Calculated properties

r²SCAN+D3(BJ) run on Ta2Sn3Te10 (space group No. 164), (0001) plane strained biaxially by +1% finished: lattice parameter a = 4.000 angstrom, cell length c = 33.41 angstrom, mass density = 7.152 g cm⁻³, average nearest-neighbor distance = 2.892 angstrom, shortest Te–neighbor distance in the first coordination shell = 2.849 angstrom, distance from tellurium to the furthest atom in its first coordination sphere = 2.923 angstrom
r2SCAN run on Ba3Sb2P4 (space group No. 15) finished: direction-averaged hole mass mh (harmonic mean) = 0.456 mₑ
EAM (force field) run on Co3Cu2Al (space group No. 12) (remark: doubtful: it relaxed to a cell whose proportions differ from the given one's by over 8%) finished: K0 = 98 GPa
PBEsol run on Ta3W2Mo3 (space group No. 44) finished: ΔHf = -0.09 eV atom⁻¹
PBEsol run on TiV2C2 (space group Immm) finished: θD from elastic constants = 788.3 K
PET-OMAD-S (machine-learned potential) run on Sr2CaMgCu4Sb4 (space group C2/m), +1% biaxial strain in the (001) plane finished: volume per atom = 23.1 Å^3/atom
SevenNet-l3i5 (machine-learned potential) run on L12 TiPd3, (111) plane strained biaxially by -1.2% finished: volume per atom = 15.0 Å^3/atom [lab value: unstrained TiPd3 (Pm-3m): volume = 13.94 Å³/atom (diffraction)]
PBEsol run on TiIrO4 (space group No. 109) finished: volume per atom = 10.5 Å^3/atom
HSE06 run on Pd2In3 (space group P63/mmc) finished: volume per atom = 21.4 Å^3/atom
SevenNet-0 (machine-learned potential) run on ScFeC2 (space group No. 38) finished: modulus of rigidity (Hill average) = 46.63 GPa, aggregate Young's modulus Y (VRH) = 126.7 GPa, Voigt-Reuss-Hill Poisson ratio ν_VRH = 0.358, isotropic aggregate VP = 6.641 km s⁻¹, polycrystalline transverse sound velocity = 3.124 km s⁻¹, θD from elastic constants = 472.9 K
r²SCANh run on langasite-type La3Ga5SnO14 finished: computed Eg (direct) = 5.071 eV [lab value: band gap = 4.6 eV (langasite family)]
r2SCAN run on TaSi5CGe5 (space group No. 156) finished: average DOS within approximately ±0.4 eV of the Fermi level = 0.370 states/eV per atom
r²SCAN+rVV10 run on TiMo3S2Se4Te2 (space group No. 156) finished: magnetic moment = 0.10 μB per atom
PET-OMat-S (machine-learned potential) run on SnGe3Si10 (space group No. 160) finished: volume per atom = 22.0 Å^3/atom
BEEF-vdW run on zinc bromide (space group No. 164) finished: single-crystal elastic constant C33 = 19.23 GPa, single-crystal elastic constant C44 = 2.90 GPa, Voigt-Reuss-Hill Poisson ratio ν_VRH = 0.349
evGW0@r²SCAN run on FeO4 (space group No. 121) finished: computed Eg = 4.04 eV
PBEsol run on Cs2FeSe2 (space group Ibam) finished: computed Eg = 0.30 eV
r2SCAN run on A15 niobium-tin, (110) plane strained biaxially by -2% finished: mass density = 8.979 g cm⁻³, average nearest-neighbor distance = 2.687 angstrom, shortest Nb–neighbor distance in the first coordination shell = 2.599 angstrom, distance from niobium to the furthest atom in its first coordination sphere = 3.353 angstrom, (110) out-of-plane strain = 2.571 % [lab value: unstrained Nb3Sn (Pm-3n): density = 8.92 g/cm³]
PBEsol+SOC run on nickel oxide (space group No. 166), +1.5% uniaxial strain parallel to [1-100] finished: highest spin moment of any atom = 1.263 Bohr magnetons, magnitude of the largest atomic orbital magnetic moment = 0.123 Bohr magnetons [lab value: unstrained NiO (rhombohedral, R-3m): ordered moment = 2 μB (for Ni, neutron diffraction)]
PBEsol+DMFT run on Zr4MoN4 (space group I4/m), +0.75% biaxial strain in the (001) plane finished: largest long-lived d-shell local moment in the paramagnetic state = 0.168 Bohr magnetons, largest instantaneous d-shell magnetic moment = 1.732 Bohr magnetons, quasi-particle mass in units of the bare band mass = 1.085
HSE06 run on CdSn2O2Cl2 (space group No. 12) finished: computed Eg = 2.88 eV
HISS run on Ca3Ag2Sn (space group No. 123), fixed Ca3Ag2Ga cell finished: computed Eg = 0.00 eV
PBEsol run on Sc2Ti2ReAl3 (space group I-4m2) finished: ΔHf = -0.39 eV atom⁻¹
mBEEF run on MgHg2Te3 (space group No. 164), fixed CdHg2Te3 cell finished: average DOS within approximately ±0.2 eV of the Fermi level = 0.531 states/eV per atom